trigonal Ge<sub>2</sub>InSbTe<sub>5</sub> (P3m1), Bi<sub>Te</sub> defect (site 3 of 5), 1-in-20 replacement
functional: r2SCAN
DOS within ~0.4 eV of E<sub>F</sub>: 0.266 states/eV per atom

Ta3NbN4O4 (Cm), C substituting for N (next to 1 Nb and 1 Ta), 25% C
functional: r2SCAN
calculated largest gap near E<sub>F</sub>: 1.209 eV
calculated HOMO-LUMO gap: 0.086 eV

trigonal ordered Hg<sub>0.25</sub>Zn<sub>0.75</sub>S<sub>0.75</sub>Se<sub>0.25</sub> (P3m1), Au<sub>Hg</sub> defect, 1-in-4 replacement
functional: HSE06
remark: doubtful
total spin magnetic moment of the cell: 0.000 μB
maximum site-projected spin moment: 0.000 μB

hexagonal LiC<sub>6</sub> (P6/mmm), V<sub>C</sub><sup>0</sup> defect, biaxial ε<sub>∥</sub> = -3% on (0001), 42 atoms/cell
functional: PBEsol
average nearest-neighbor outward relaxation at the defect site: 0.021 Å
greatest distance moved by any host atom: 1.274 Å

tetragonal AgPd<sub>3</sub> (I4/mmm), (100) surface plane, slab thickness = 5.8 Å
functional: PBE
DOS within ~0.2 eV of E<sub>F</sub>: 1.180 states/eV per atom

trigonal HfSSe (P-3m1), Sb<sub>Hf</sub> defect (next to 6 Se), 1-in-8 replacement
functional: PBE+D3(BJ)
cell parameter a: 3.687 Å
lattice parameter c: 11.86 Å
doped-site bond distance d<sub>avg</sub>, averaged over the 6 nearest neighbours: 2.724 Å
atomic volume change ΔΩ/Ω<sub>0</sub>: 1.856 %

rhombohedral ordered Na<sub>0.5</sub>Li<sub>0.5</sub>TaO<sub>3</sub> (R3)
functional: PBEsol
bulk modulus: 85 GPa

monoclinic GaNaSi<sub>2</sub>O<sub>6</sub> (C2/c)
functional: r2SCAN+rVV10
calculated energy band gap: 4.9 eV

hexagonal GaCu<sub>3</sub> (P6<sub>3</sub>/mmc), Cu<sub>Ga</sub><sup>0</sup> defect, supercell size: 24 atoms
functional: PBE
remark: doubtful
DOS within ~0.4 eV of E<sub>F</sub>: 0.314 states/eV per atom

ordered In<sub>0.5</sub>Ga<sub>0.5</sub>Se<sub>0.5</sub>Te<sub>0.5</sub>, Ga<sub>Te</sub><sup>0</sup> defect in a sheet, pure-element reservoirs, 36-atom supercell
functional: PBE
formation enthalpy: 2.1 eV

ordered Hf<sub>0.5</sub>Zr<sub>0.5</sub>O<sub>2</sub>, thin film exposing the (010) face, approximately 10 Å thick, indexed in the unit cell of the ordered structure
functional: PBE
ionization potential (IP): 7.0 eV

θ-aluminum oxide
functional: PBE
cell volume per atom: 10 Å³/atom
measured: volume = 9.37 Å³/atom (diffraction)

orthorhombic Ir<sub>3</sub>Li (Imm2), Pd<sub>Ir</sub> defect (next to 8 Ir and 4 Li), x_Pd = 16.7%
functional: PBE+SOC
DOS within ~0.4 eV of E<sub>F</sub>: 0.723 states/eV per atom

rhombohedral ordered InP<sub>0.5</sub>As<sub>0.5</sub> (R3m), Sn<sub>As</sub> defect, 1-in-7 replacement
functional: r2SCAN
calculated HOMO-LUMO gap: 0.000 eV

orthorhombic NaAs (P2<sub>1</sub>2<sub>1</sub>2<sub>1</sub>), (100) surface plane, slab thickness = 8.9 Å
functional: PBEsol
work function: 3.4 eV

rhombohedral ordered BiTe<sub>0.5</sub>Se<sub>0.5</sub> (R-3m), (11-20) surface plane, slab thickness = 4.7 Å
functional: PBEsol
average nearest-neighbour interatomic distance: 2.744 Å
film thickness measured between the outermost atomic centers: 3.954 Å
smallest interatomic separation: 2.680 Å

monoclinic Al<sub>9</sub>NbTi<sub>2</sub> (C2/m), Hf<sub>Ti</sub> defect, 1-in-6 replacement
functional: LDA
DOS within ~0.4 eV of E<sub>F</sub>: 0.344 states/eV per atom

rhombohedral germanium selenide (R3m)
functional: optB88-vdW
remark: doubtful: it includes the strain energy of another functional's geometry
E<sub>form</sub>: -0.3 eV per atom
measured: GeSe (Pnma): formation enthalpy = -50.3 kJ/mol (298.15 K, fluorine combustion calorimetry)

Ge3SiO8 (C2), Al substituting for Ge (site 2 of 2), 1 in 6
functional: r2SCAN
cell parameter a: 7.130 Å
lattice constant b: 7.151 Å
lattice parameter c: 7.000 Å
doped-site bond distance d<sub>avg</sub>, averaged over the 4 nearest neighbours: 1.741 Å
atomic volume change ΔΩ/Ω<sub>0</sub>: 2.467 %

orthorhombic ordered Al<sub>0.25</sub>Ga<sub>0.75</sub>P<sub>0.75</sub>As<sub>0.25</sub> (Amm2)
functional: PBE
cell volume per atom: 22 Å³/atom

rhombohedral ordered Zr<sub>0.5</sub>Ti<sub>0.5</sub>N (R-3m)
functional: PBE
DOS within ~0.4 eV of E<sub>F</sub>: 0.411 states/eV per atom

monoclinic AlScGaInO<sub>6</sub> (Cm)
functional: PBE
mean high-frequency relative permittivity: 4.011
orientationally averaged refractive index in the long-wavelength limit: 2.003

cubic ordered Zn<sub>0.25</sub>Cd<sub>0.75</sub>Te (P-43m), Li<sub>i</sub><sup>0</sup> defect, supercell size: 32 atoms
functional: LDA
greatest distance moved by any host atom: 0.060 Å

orthorhombic disilicon dinitride oxide (Si<sub>2</sub>N<sub>2</sub>O) (Cmc2<sub>1</sub>)
functional: PBE
cell volume per atom: 12 Å³/atom
measured: volume = 11.82 Å³/atom (diffraction)

TiGe2O6 (C2/c)
functional: r2SCAN
E<sub>form</sub>: -2.3 eV per atom

trigonal ordered W<sub>0.5</sub>Mo<sub>0.5</sub>Se<sub>1.5</sub>Te<sub>0.5</sub> (P3m1), In<sub>Mo</sub> defect (next to 6 Se), x_In = 25%
functional: PBE+D3(BJ)
remark: doubtful
total spin magnetic moment of the cell: 0.082 μB
maximum site-projected spin moment: 0.027 μB

tetragonal Ga<sub>2</sub>PN (P-4m2)
functional: optB88-vdW
mixing energy relative to GaP and GaN in the F-43m structure: 233.8 meV per atom

tetragonal Ir<sub>3</sub>Pa (P4/mmm), Pa<sub>Ir</sub><sup>0</sup> defect (site 2 of 2), biaxial ε<sub>∥</sub> = +2.4% on (001), 32 atoms/cell
functional: PBEsol
average nearest-neighbor outward relaxation at the defect site: 0.058 Å
greatest distance moved by any host atom: 0.110 Å

monoclinic ordered AlP<sub>0.5</sub>As<sub>0.5</sub> (Cm), V<sub>As</sub><sup>0</sup> defect, -3.6% biaxial strain in the (11-20) plane (cubic {110}), 36-atom supercell
functional: PBE
remark: doubtful
total spin magnetic moment of the cell: 0.105 μB
maximum site-projected spin moment: 0.009 μB

Cd4S3Te (Pmm2)
functional: PW91
calculated energy band gap: 0.3 eV

rhombohedral SbGaSe<sub>2</sub>Te (R3m), two-dimensional crystal, 2-layer-thick film
functional: LDA
cleavage energy: 0.4 J/m²

CoNi (Fd-3m), (001) surface, 6.9 Å film
functional: r2SCAN
work function: 4.7 eV